DFT results

formula; space group; system; theory; remark; result; measured
Ta3W4B2; Cmmm, no. 65; spin-orbit: if heavy; the Boltzmann equation for a metal (on r2SCAN's electron-phonon coupling, with PBEsol's spin-orbit correction); -; "ρph(300 K) from r2SCAN with any SOC correction 13.61 uOhm cm; phonon contribution to the resistivity at room temperature along the best-conducting axis 11.49 uOhm cm; electrical resistivity anisotropy ratio (max/min) 1.63; r2SCAN electron mean free path at room temperature, including any spin-orbit correction 20.4 nm; Drude momentum relaxation time of electrons at room temperature in r2SCAN, with any spin-orbit coupling correction included 25.1 fs; r2SCAN resistivity of a square wire of width 8 nm at room temperature, including any spin-orbit correction 37.9 uOhm cm"; -
NdZn3Pb; I4mm, no. 107; -; r2SCAN; -; "shear modulus 33 GPa; modulus of elasticity 84 GPa"; -
ScBeSi; P6_3/mmc, no. 194; -; PBEsol; -; "phonon contribution to the resistivity at room temperature along the best-conducting axis 15.86 uOhm cm; electrical resistivity anisotropy ratio (max/min) 1.12; phonon-limited electrical resistivity at 77 K from the Ziman formula 1.18 uOhm cm; phonon-limited TCR at room temperature 0.429 % per K; Drude scattering time τ at room temperature 13.2 fs; PBEsol plasma energy 4.75 eV"; -
Ge24Se5; Imm2, no. 44; temperature: 300; Boltzmann equation in r2SCAN; "without scattering by electrons; metallic, and in good metals electrons carry most of the heat; the lattice part leaves out scattering by electrons, so may be too high"; mean κ_lat at room temperature obtained by solving the phonon Boltzmann equation with r2SCAN force constants 4.05 W m-1 K-1; -
Mn2TiO6; P4_2/mnm, no. 136; -; r2SCAN; -; "density ρ 4.88 g cm⁻³; ΔE vs. competing phases 18 meV/atom; cohesion energy 5.56 eV atom⁻¹"; -
LiMoO3; R3c, no. 161; -; r2SCAN+rVV10; -; magnetic moment per atom 0.00 Bohr magnetons per atom; -
ordered GeAs1.5P0.5; Pmm2, no. 25; -; HSE06; -; atomic volume 25.9 Å³ per atom; -
SrGaSn; P3m1; -; LDA; -; atomic volume 26.8 Å³ per atom; SrGaSn (P63/mmc): volume 27.91 Å³/atom (diffraction)
Nb6GaGe; Pm-3, no. 200; -; r2SCAN; -; magnetic moment per atom 0.00 Bohr magnetons per atom; -
La4InS3; Pm-3m, no. 221; -; r2SCAN; -; atomic volume 28.1 Å³ per atom; -
GaGeSiP; Pmn2_1, no. 31; -; r2SCAN+rVV10; -; atomic volume 20.6 Å³ per atom; -
Zn2PtO4; P4_122, no. 91; -; r2SCAN; -; atomic volume 11.1 Å³ per atom; -
MgGa4; P-3m1, no. 164; -; r2SCAN+rVV10; -; "density ρ 5.49 g cm⁻³; ΔE vs. competing phases 169 meV/atom; cohesion energy 2.72 eV atom⁻¹; total DOS at the Fermi energy 0.34 per eV per atom"; -
Cs2TlAs3P4; Cmc21; -; r2SCAN+rVV10; -; incompressibility 15 GPa; -
CsPrMgCd2S5; P3m1, no. 156; -; HSE06; 4f levels left out; calculated bandgap 2.97 eV; -
CeTh4O10; I4/mmm, no. 139; -; HSE06, with r2SCAN's spin-orbit correction; -; calculated photodiode band gap 3.29 eV; -